DFT results

α-tantalum hemicarbide by hybrid DFT (HSE06) => N(E) within ~0.2 eV of E$_F$ 0.210 states/eV per atom, mean carrier speed at the Fermi energy 5.135 10⁵ m/s
ordered Mg$_{1.5}$Zn$_{0.5}$GeO$_4$ (space group P-3m1) by SCAN+rVV10 => hole effective mass (harmonic mean over directions) 1.482 m_e
Ga$_5$Al$_2$P$_3$Sb$_4$ (space group R3m), at p = 4.5 GPa by GAM => volume per atom 25 Å^3/atom
intermetallic Ru$_3$IrGa$_4$ (space group Im-3m) by HLE17 => N(E) within ~0.4 eV of E$_F$ 0.658 states/eV per atom
BaCaAsBr (space group R-3m) by PET-OMat-S (machine-learned potential) => VRH shear modulus G 8.58 GPa, Young's modulus (Voigt–Reuss–Hill average) 21.60 GPa, single-crystal elastic constant C11 44.73 GPa, single-crystal elastic constant C12 23.21 GPa, single-crystal elastic constant C13 12.89 GPa, single-crystal elastic constant C33 8.91 GPa
SnPtO4 (space group I41md) by SG4 => hole effective mass (harmonic mean over directions) 2.036 m_e
KSrRhH$_6$ (potassium strontium rhodium hydride) (space group F-43m), +1% biaxial strain parallel to (110) by DFT (r2SCAN) => ε$_s$ 8
Ba$_2$Pb$_2$As$_2$O (space group I4/mmm), cell parameters taken from Ba$_2$Ca$_2$As$_2$O by DFT (r2SCAN) => avg. NN distance r$_{NN}$ 2.750 angstrom, average distance from the Pb site to its 2 nearest neighbors 2.356 angstrom
RbZnP (rubidium zinc phosphide) (space group P-6m2) by DSH => theoretical VBM–CBM gap 1.5 eV
KNaCdS$_2$ (potassium sodium cadmium sulfide) (space group I-4m2) by DFT (LDA) (remark: doubtful: it includes the strain energy of another functional's geometry) => ΔH$_f$ -1.0 eV per atom
SrInN (strontium indium nitride) (space group P4/nmm) by DFT (PBEsol) => ΔH$_f$ -0.5 eV per atom
AgInGa$_4$Te$_4$Se$_4$ (space group P-42m) by mTASK (remark: doubtful) => electron effective mass m* 0.20 m_e
Sr$_2$Pd$_3$O$_5$ (strontium palladium oxide) (space group Cmmm) by r²SCAN+rVV10 => N(E) within ~0.2 eV of E$_F$ 0.538 states/eV per atom
Ag$_2$ZnPbS$_4$ (silver zinc lead sulfide) (space group I-4) by GAM => theoretical VBM–CBM gap 0.2 eV
PdCuIn4 (space group P4/mmm) by N12 => ΔH$_f$ -0.2 eV per atom
Al4PAs2Sb (space group R3m), +3% uniaxial strain along [0001], other dimensions held by hybrid DFT (HSE06) => theoretical VBM–CBM gap 1.0 eV
SrLu2O4 (space group Fd-3m) by DFT (r2SCAN) => minimum optical phonon frequency ω$_{min}$ at the Γ point (imaginary modes negative) 80.76 cm^-1, average κ$_L$ at 300 K 12.20 W m⁻¹ K⁻¹, directionally averaged lattice thermal conductivity at 300 K without isotope scattering 12.21 W m⁻¹ K⁻¹
Hf2Zr4B3C (space group C2) by DFT (r2SCAN) => minimum optical phonon frequency ω$_{min}$ at the Γ point (imaginary modes negative) 85.20 cm^-1
TaVCSi (space group P-3m1) by hybrid DFT (HSE06) => theoretical VBM–CBM gap 0.0 eV
ordered In$_{0.6}$Al$_{0.4}$As$_{0.2}$Sb$_{0.8}$ (space group R3m) by TPSS (remark: doubtful: it includes the strain energy of another functional's geometry) => ΔH$_f$ -0.1 eV per atom
silver indium selenide (space group R-3m) by DFT (LDA) => volume per atom 21 Å^3/atom; vs experiment: AgInSe2 (I-42d): volume = 27.27 Å³/atom (diffraction)
ReO3-type calcium hexafluorozirconate, +0.8% biaxial strain parallel to (001) by DFT (PBEsol) => minimum optical phonon frequency ω$_{min}$ at the Γ point (imaginary modes negative) 42.78 cm^-1, average high-frequency dielectric constant 1.978, directionally averaged long-wavelength refractive index 1.406, Δn (n$_e$ − n$_o$) 0.000
mercuric oxide (space group P3$_2$21), +4.5% biaxial strain parallel to (11-20) by BLYP+D3 (remark: without LO-TO splitting) => top zone-centre optical mode 510 cm^-1
Hf2SnAs3 (space group P-4m2) by BEEF-vdW => theoretical VBM–CBM gap 0.0 eV
Al$_3$Bi$_2$SbO$_6$ (space group C2/m) by DFT (r2SCAN) => ΔH$_f$ -2.0 eV per atom
TaNb (space group Fd-3m) by DFT (LDA) => ΔH$_f$ 0.0 eV per atom
In$_2$Ga$_4$P$_3$Sb$_3$ (space group P3m1) by DFT (PBEsol) => single-crystal elastic constant C44 28.46 GPa, ν$_H$ 0.270, empirically estimated Vickers hardness 4.874 GPa, polycrystalline longitudinal elastic wave velocity v$_l$ 4.462 km/s, polycrystalline transverse sound velocity 2.504 km/s, Debye temperature from elastic wave velocities 280.1 K
barium yttrium oxide (space group Fd-3m), +2.25% biaxial strain parallel to (110) by DFT (r2SCAN) => volume per atom 18 Å^3/atom
Pb2Cd2S3Te (space group Cm) by DFT (r2SCAN) => hole effective mass (harmonic mean over directions) 0.506 m_e
yttrium fluoroselenide (space group Pnma) by DFT (PBEsol) => volume per atom 21 Å^3/atom; vs experiment: volume = 21.28 Å³/atom (diffraction)
SrTeSO$_6$ (space group R3) by r²SCAN+D3(BJ)-ATM => maximum phonon frequency at Γ (simulation cell) 1226 cm^-1
TaNb$_5$As$_2$P$_4$ (space group Imm2) by optB88-vdW (remark: doubtful: it includes the strain energy of another functional's geometry) => ΔH$_f$ -0.9 eV per atom